Computed values

| crystal | space group | theory | remark | atomic volume [A^3/atom] | experiment |
|---|---|---|---|---|---|
| Mn₂GaGe | I4mm, tetragonal | PBEsol | - | 13.1 | - |
| Fe₁₂CoNiPt₂ | I4/mmm, tetragonal | PET-OMat-S (machine-learned potential) | - | 12.3 | - |
| TaFe₄Al₃ | P4/mmm, tetragonal | PET-OMat-S (machine-learned potential) | - | 12.5 | - |
| KNa₂Au₃P₂ | R3̄m, rhombohedral | AM05 | - | 23.1 | - |
| RhPtGe | F4̄3m, cubic | PET-OMat-S (machine-learned potential) | - | 16.3 | - |
| KBaSb | P6₃/mmc, hexagonal | PBEsol | - | 37.4 | - |
| Pb4SnSe2Te3 | C2/m | PBEsol | doubtful: it relaxed to a cell whose proportions differ from the given one's by over 8% | 30.9 | - |
| SrCaAu₃Ag | C2, monoclinic | r2SCAN | - | 24.2 | - |
| Cu₂GeSeTe₂ | Imm2, orthorhombic | PBEsol | - | 24.5 | - |
| rock-salt SrPo | - | PBEsol | - | 38.6 | volume = 39.23 Å³/atom (diffraction) |
| ScAl₄N₅ | Immm, orthorhombic | r2SCAN | - | 8.9 | - |
| Ca₂NbN₃ | C2/c, monoclinic | PET-OMat-S (machine-learned potential) | - | 15.7 | - |
| elpasolite K₂LiAlH₆ | - | AM05 | - | 11.8 | - |
| Ag2V3S6Te | P-62m | SevenNet-0 (machine-learned potential) | - | 17.8 | volume = 17.74 Å³/atom (293 K, diffraction) |
| ZrNiCuSi₂ | I4̄m2, tetragonal | r2SCAN | - | 13.9 | - |
| MgSc3In2 | P4/mmm | r²SCAN+rVV10 | - | 22.2 | - |
| Rh₃In₄ | R3̄m, rhombohedral | r2SCAN | - | 18.3 | - |
| LiBeN | P2₁/c, monoclinic | r2SCAN | - | 8.4 | volume = 8.58 Å³/atom (diffraction) |
| TiGe | Cmcm, orthorhombic | r2SCAN | - | 16.0 | - |
| PdAu₃Al₄ | Cc, monoclinic | r2SCAN | - | 16.7 | - |
| CsRbInBiI₆ | R3, rhombohedral | MACE-MPA-0 (machine-learned potential) | - | 51.5 | - |
| RaAg₂SiSe₄ | I222, orthorhombic | r2SCAN | - | 27.5 | - |
| MgHg₄S₄Se | Imm2, orthorhombic | r2SCAN | - | 26.0 | - |
| Mg₂ZnAl₃Sb₃Te₃ | Cm, monoclinic | r2SCAN | - | 30.6 | - |